Calculated properties

rhombohedral potassium titanium sulfide KTiS2 (No. 166) by r2SCAN+rVV10 -> cell volume per atom 20.7 Å3/atom
orthorhombic Au-In compound AuIn2 (No. 64) by r2SCAN -> crystallographic density Dx 10.35 g/cm³, formation energy with respect to competing phases 43 meV atom⁻¹, cohesive energy (E_coh) 3.01 eV/atom, N(EF) 0.33 per eV per atom [measured: AuIn2 (Fm-3m): density = 10.3 g/cm³]
monoclinic KCrBr2F2 (No. 13) by r2SCAN+U -> heat of formation -2.19 eV/atom
orthorhombic barium strontium silicide BaSrSi (No. 62) by r2SCAN -> calculated energy band gap 0.16 eV
rhombohedral calcium scandium antimonide Ca3ScSb3 (No. 161) by r2SCAN+rVV10 -> heat of formation -1.22 eV/atom
scheelite-type CaMoO4 (I41/a) by HSE06 -> calculated energy band gap 4.88 eV [measured: band gap = 4.5 eV (tetragonal scheelite, single crystal, optical absorption)]
orthorhombic Sr-In compound SrIn4 (No. 58) by r2SCAN -> cell volume per atom 33.7 Å3/atom
cubic thallium tantalum vanadium sulfide Tl6TaVS8 (No. 215) by HSE06 -> calculated direct gap Eg^dir 2.87 eV
Cs4CoO2Te (Imm2) by r2SCAN -> crystallographic density Dx 3.75 g/cm³, cohesive energy (E_coh) 3.10 eV/atom
orthorhombic ferrous titanate (No. 71) by r2SCAN+U -> heat of formation -2.48 eV/atom [measured: FeTiO3 (ilmenite, R-3): formation enthalpy = -288.5 kcal/mol]
cubic sodium lithium strontium hydride NaLi2SrH6 (No. 225) by r2SCAN -> heat of formation -0.26 eV/atom
rhombohedral tricobalt tellurate (No. 146) by r2SCAN+rVV10 -> crystallographic density Dx 6.30 g/cm³, formation energy with respect to competing phases 126 meV atom⁻¹, cohesive energy (E_coh) 4.65 eV/atom
tetragonal cesium molybdenum chloride Cs2MoCl4 (No. 123) by HSE06 -> site magnetic moment (max.) 2.57 μ_B, Js 0.00 T, energy of the lowest non-ferromagnetic order relative to the ferromagnetic state -48 meV per magnetic atom
hexagonal Mn3Ru3BAs2 (No. 174) by r2SCAN -> crystallographic density Dx 8.52 g/cm³, formation energy with respect to competing phases 107 meV atom⁻¹, cohesive energy (E_coh) 4.79 eV/atom, N(EF) 0.34 per eV per atom
cubic cesium cobalt manganese fluoride Cs2CoMnF6 (No. 225) by HSE06 -> HSE06 band gap 4.97 eV
rhombohedral gadolinium magnesium manganese oxide Gd2MgMnO6 (No. 148) by r2SCAN+U+rVV10 -> site magnetic moment (max.) 6.86 μ_B, Js 0.00 T, energy of the lowest non-ferromagnetic order relative to the ferromagnetic state -3 meV per magnetic atom
triclinic CrVO2F4 (No. 1) by r2SCAN+rVV10 -> heat of formation -2.90 eV/atom
monoclinic lead yttrium silver selenide Pb2YAgSe4 (No. 12) by r2SCAN -> cell volume per atom 27.1 Å3/atom
trigonal rubidium chromium molybdenum oxide RbCrMo2O8 (No. 164) by r2SCAN -> crystallographic density Dx 3.68 g/cm³, formation energy with respect to competing phases -23 meV atom⁻¹, cohesive energy (E_coh) 5.44 eV/atom
triclinic TaTe2Br6 (No. 2) by HSE06 -> calculated direct gap Eg^dir 1.28 eV
tetragonal cesium iron fluoride CsFeF4 (No. 88) by r2SCAN+U -> site magnetic moment (max.) 3.88 μ_B, Js 0.00 T, energy of the lowest non-ferromagnetic order relative to the ferromagnetic state -1.1 meV per magnetic atom
rhombohedral cadmium phosphorus triselenide (No. 148) by r2SCAN -> cell volume per atom 26.2 Å3/atom
hexagonal lutetium copper aluminum oxide Lu2CuAlO5 (No. 187) by r2SCAN -> calculated energy band gap 2.82 eV
manganese aluminum oxide spinel (No. 227) by PBE -> site magnetic moment (max.) 3.87 μ_B, Js 0.00 T, energy of the lowest non-ferromagnetic order relative to the ferromagnetic state -52 meV per magnetic atom [measured: ordered moment = 3.91 μB (cubic, for Mn, 4.2 K)]
orthorhombic Ni-Be-Al compound NiBe3Al2 (No. 63) by PBEsol, quasi-harmonic to first order -> αL (directional mean, 300 K, PBEsol) 12.5 ×10⁻⁶ K⁻¹, average αL (PBEsol, 300–1000 K) 14.8 ×10⁻⁶ K⁻¹, average Grüneisen parameter at 300 K (PBEsol) 1.61
tetragonal La2Co2O3Se2 (No. 139) by r2SCAN -> crystallographic density Dx 6.54 g/cm³, formation energy with respect to competing phases 43 meV atom⁻¹, cohesive energy (E_coh) 5.61 eV/atom
Mn5VN4 (Cmmm) by r2SCAN -> magnetic moment 0.17 μB per atom
trigonal cadmium aluminum hafnium sulfide CdAl2HfS6 (No. 164) by r2SCAN+rVV10 -> crystallographic density Dx 4.11 g/cm³, formation energy with respect to competing phases 66 meV atom⁻¹, cohesive energy (E_coh) 4.68 eV/atom
γ-cuprous bromide by r2SCAN -> shear modulus of elasticity 11 GPa, Young modulus 32 GPa
Li3NbO4 (Cmcm) by r2SCAN -> heat of formation -2.59 eV/atom
orthorhombic Sb2SeS2 (No. 62) by HSEsol -> calculated direct gap Eg^dir 1.69 eV, calculated fundamental gap including spin–orbit effects 1.54 eV, crystallographic density Dx 5.12 g/cm³, formation energy with respect to competing phases 2 meV atom⁻¹ [measured: Sb2SeS2 (alloy, Pnma): band gap = 1.42 eV (film, optical transmission)]
tetragonal neodymium copper silicide NdCu2Si2 (No. 139) by r2SCAN -> crystallographic density Dx 6.65 g/cm³, formation energy with respect to competing phases -98 meV atom⁻¹, N(EF) 0.24 per eV per atom